1. Mn2FeSn (F-43m), (110) face, 6.3 Å film: r2SCAN electron work function 4.2 eV
2. CuMoO4 (Cmcm), neutral molybdenum vacancy, 36-atom cell, from the pure elements: r2SCAN+rVV10 E_f 10.1 eV
3. NaRhS2 (P-3m1): HSE12s calculated minimum direct band gap 2.548 eV, hole effective mass (harmonic mean over directions) 1.659 mₑ
4. HfCoNiIn (F-43m), (110) face, 8.7 Å film: PBEsol net spin moment 0.0 μB/atom
5. Hf2ZrCoCu2Al3 (Amm2), (010) face, 22.3 Å film: HSE06 electron work function 3.5 eV
6. Pb2SSe (Pmn21), (100) surface, 8.6 Å film: PBEsol conduction band minimum below the vacuum level 3.6 eV
7. Ti2Hf2MoC5 (R-3m), neutral B interstitial, 40-atom cell, from the pure elements: r2SCAN E_f 2.5 eV
8. zircon-type ScVO4 (I41/amd): DD-RSH-CAM calculated widest band gap in the vicinity of the Fermi level 5.663 eV, calculated E_LUMO − E_HOMO 5.663 eV; vs measured: optical gap 3.49 eV (77 K, lowest band of the luminescence excitation spectrum)
9. angelellite (Fe4As2O11), manganese at the iron position (site 2 of 2), 1 in 8: TM (remark: not the ground state; doubtful: it includes the strain energy of another functional's geometry) substitution energy E_sub -1.4 eV
10. Y2AgSe (Cmcm), (110) surface, 3.9 Å film: PBEsol electron work function 3.0 eV
11. V3Pd6CuAg2 (Cmmm): r2SCAN density 10.15 g/cm3, mean nearest-neighbour (NN) spacing 2.659 angstrom, cell length a 3.881 angstrom, unit cell dimension b 11.72 angstrom, c-axis lattice parameter 7.698 angstrom, average nearest-neighbor distance around Ag (CN = 12) 2.815 angstrom
12. Ca3CoIn3Sn2 (P-62m), Cd substituting for Sn, 1 in 6: LDA electronic DOS in a window of about ±0.4 eV centered on the Fermi energy 0.592 states/eV per atom
13. TaVO5 (Pnma), rhenium at the tantalum position, 1 in 4: r2SCAN+rVV10 total magnetic moment per cell 2 μB
14. InAl8 (I4/mmm), neutral aluminum vacancy (next to 11 Al and 1 In), 27-atom cell, Al-rich: vdW-DF2 (remark: doubtful) E_f -0.3 eV
15. YRu2CP (C2/c), calcium at the yttrium position, 1 in 6: BEEF-vdW electronic DOS in a window of about ±0.4 eV centered on the Fermi energy 0.396 states/eV per atom
16. Zr3Pd4Sb4 (P1): MS1 electronic DOS in a window of about ±0.4 eV centered on the Fermi energy 0.326 states/eV per atom
17. V2WSi6 (C222), (001) face, 12.7 Å film: optB86b-vdW electronic DOS in a window of about ±0.2 eV centered on the Fermi energy 0.618 states/eV per atom, spin polarization near the Fermi level -12.41 %, maximum local spin moment 0.840 μB
18. Sc2Hf2Zr (R-3m), (10-11) face, 8.2 Å film: r2SCAN mean nearest-neighbour (NN) spacing 3.053 angstrom, slab thickness d between the centres of the outermost atoms 7.314 angstrom, shortest interatomic contact 3.001 angstrom
19. V2O3 (C2/m), (100) face, 5.0 Å film: PBEsol electronic DOS in a window of about ±0.2 eV centered on the Fermi energy 0.574 states/eV per atom
20. CrRh2Ni5 (Pbam), neutral Ni vacancy (site 1 of 3), 32-atom cell: HSEsol (remark: doubtful: the cells may be in different spin or electronic states, so their differences needn't come from the stated change) total magnetic moment per cell 34 μB
21. Cs2NiH4 (I4/mmm), (100) face, 12.2 Å film: PBEsol surface energy 0.2 J m-2
22. zincblende InP (F-43m), boron at the indium position, 1 in 16: MACE-MPA-0 (machine-learned potential) substitution energy E_sub 1.7 eV
23. HfTiAu2 (C2/m): LDA net spin moment 0.3 μB/atom
24. Sb2SeTe2 (C2/m): HSE06+D3 calculated band gap 0.4 eV; vs measured: Sb2SeTe2 (R-3m): band gap 0.34 eV (296 K, optical transmission)